Formula & Symmetry & Theory & Volume [Å3/atom] & observed \\
\hline
BiCdO2Cl & C2/m & r2SCAN+rVV10 & 19.9 & BiCdO2Cl (P21/m): volume = 18.65 Å³/atom (293 K, diffraction) \\